Simulation summary

orthorhombic hafnium titanium oxide Hf3TiO8 (Fmm2), La(Hf) (4-fold site), 1 in every 6 substituted
functional: DFT (PBE)
remark: doubtful: it includes the strain energy of another functional's geometry
substitutional energy: 2.71 eV

TiNiSi2 (Pmmm), Nb substituting for Ti, 1 in 8
functional: DFT (PBEsol)
substitutional energy: 0.61 eV

β-MoTe2, Bi(Te) (site 2 of 4), with 6.25% bismuth
functional: r2SCAN+D3(BJ)
electronic density of states near the Fermi level (within about 0.4 eV): 0.324 states/eV per atom

monoclinic niobium oxide Nb2O5 (P2_1/m), two-dimensional crystal, 2-layer
functional: PBE+D3(BJ)
calculated direct gap Eg,dir: 2.928 eV
experimental value: bulk Nb2O5 (orthorhombic T-phase, Pbam): band gap = 3.42 eV (powder, UV-vis spectroscopy)

MgCdTe2 (P3m1), neutral Te vacancy (next to 3 Cd and 1 Mg), 36-atom cell, from the pure elements
functional: DFT (r2SCAN)
energy of formation: 3.04 eV

orthorhombic Cd3SSe2(100) surface (Imm2), slab thickness = 8.6 Å
functional: DFT (PBEsol)
remark: doubtful: it includes the strain energy of another functional's geometry
surface energy per unit area: 0.43 J m⁻²

monoclinic FePtPd2Ni2 intermetallic (C2)
functional: DFT (PBE)
net magnetization: 0.89 μB/atom

half-Heusler CoSbZr(110) surface, slab thickness = 4.3 Å
functional: DFT (r2SCAN)
E_vac − E_CBM: 3.62 eV

monoclinic As2Ga6P3Sb (Pm)
functional: DFT (r2SCAN)
E_f: -0.42 eV per atom

rhombohedral NaSbSeTe(11-20) surface (R3m), slab thickness = 6.3 Å
functional: HSE06@PBE
calculated direct gap Eg,dir: 1.091 eV

trigonal BaNbO6Sb (P312)
functional: DFT (r2SCAN)
incompressibility: 92 GPa

PtPdSi2 (Pmn21), (100) surface, 5.3 Å film
functional: DFT (LDA)
surface energy per unit area: 1.75 J m⁻²

NbWMoS6 (Cm), sheet, 2 layers
functional: PBE+D3(BJ)
mean NN distance: 2.409 angstrom
thickness excluding van der Waals radii: 9.058 angstrom
average interlayer spacing: 5.903 angstrom

monoclinic titanium tantalum niobium silicide Ti2TaNbSi8 (Cm), Nb(Ti)⁰, 24-atom supercell, elemental reference states
functional: DFT (PBEsol)
energy of formation: 0.63 eV

orthorhombic gallium tantalum oxide GaTaO4(010) surface (Pmc2_1), slab thickness = 5.0 Å
functional: DFT (PBE)
E_vac − E_CBM: 4.50 eV

IrO2 (P42/mnm), neutral H interstitial, 24-atom cell, O-rich
functional: DFT (r2SCAN)
remark: doubtful: it includes the strain energy of another functional's geometry
energy of formation: 0.16 eV

GaAl5P6 (C222), neutral Al-on-P antisite (next to 3 Al and 1 Ga), 24-atom cell
functional: hybrid DFT (HSE06)
calculated HOMO-LUMO gap: 0.000 eV
max. atomic spin moment ms: 0.000 μB

CdHgSSe (R3m), (11-20) surface, 4.3 Å film
functional: PBE+D3
remark: doubtful: it includes the strain energy of another functional's geometry
surface energy per unit area: 0.43 J m⁻²

hexagonal SSeZn2(10-10) surface (P6_3mc), slab thickness = 6.8 Å
functional: DFT (PBE)
mean NN distance: 2.318 angstrom
film thickness (nucleus to nucleus): 6.007 angstrom
minimum atomic pair distance r_min: 2.203 angstrom

4H-SnS2 (P63mc), Se substituting for S (site 1 of 2), 1 in 16
functional: vdW-DF
remark: doubtful: it includes the strain energy of another functional's geometry
substitutional energy: 0.40 eV

monoclinic Ge2SSe (P2_1/m), two-dimensional crystal, 2-layer
functional: rev-vdW-DF2
calculated bandgap energy: 1.16 eV
experimental value: bulk Ge2SSe (alloy, Pnma): band gap = 1.28 eV (optical absorption)

monoclinic hafnium sulfide HfS3 (P2_1/m), two-dimensional crystal, number of layers: 1
functional: DFT (LDA)
calculated direct gap Eg,dir: 0.959 eV
experimental value: HfS3 (monoclinic ZrSe3-type, P21/m): smallest direct gap = 2.3 eV (nanostructure, UV-vis-NIR absorption)

chalcopyrite AgGaS2(110) surface (I-42d), slab thickness = 10.0 Å
functional: revPBE
remark: doubtful: it includes the strain energy of another functional's geometry
surface energy per unit area: 0.22 J m⁻²

HfZr2S6 (P-3m1), (0001) surface, 8.7 Å film
functional: DFT (PBE)
calculated direct gap Eg,dir: 0.712 eV